Calculations on half-Heusler LuPdSb (F-43m) with HSE03 yield a calculated smallest direct gap of 1.200 eV.

Calculations on NbTiMo$_{2}$ intermetallic (Fm$\bar{3}$m, #225) with LDA yield a volume of 15.4 Å³ per atom.

Calculations on InGaO$_{3}$ II (under an applied pressure of 9 GPa) with HSE06@PBE yield a calculated smallest direct gap of 3.784 eV. In experiments on InGaO3 (β-Ga2O3 type, C2/m) at ambient pressure, the band gap is 3.3 eV (approximate).

With PBEsol, we obtain for rock-salt SrS (Fm-3m) a volume of 26.7 Å³ per atom. When SrS (Fm-3m) is measured, the volume is 27.14 Å³/atom (diffraction).

Calculations on fcc Cu with PBEsol yield a density of states within about 0.2 eV of the Fermi level of 0.299 states/eV per atom, a mean Fermi velocity of 10.87 10⁵ m/s, a Drude plasma energy (mean over directions) of 9.086 eV and a resistivity times mean free path, ρλ (mean over directions) of 6.511 10⁻¹⁶ Ω m². Experiment gives it a plasma energy of 9.3 eV (optical constants).

With optB86b-vdW, we obtain for zinc-blende AlSb (remark: without LO-TO splitting) a highest zone-center phonon of 309 cm⁻¹. Experimentally, it has a highest zone-centre phonon of 319 cm⁻¹ (infrared reststrahlen reflectivity).

Calculations on LiI (Fm-3m) (+1% uniaxial strain along [001]) with MACE-MPA-0 (machine-learned potential) (remark: without LO-TO splitting) yield a highest zone-center phonon of 98 cm⁻¹. Experimentally, LiI (Fm-3m) has a highest zone-centre phonon of 144 cm⁻¹ (film, far-infrared transmission).

With r2SCAN, we obtain for antifluorite Mg$_{2}$Si ((001) plane strained biaxially by -0.75%) an energy relative to the unstrained cell of 1.089 meV/atom and a mean in-plane stress, positive in tension of -1.114 GPa.